[vdW-DF2] hexagonal SrIn2As2 (P63/mmc): length of lattice vector a = 4.437 Å, length of lattice vector c = 18.749 Å; vs lab value: a = 4.222, c = 18.11 Å (hexagonal EuIn2P2 type, single crystal, 200 K, single-crystal X-ray diffraction)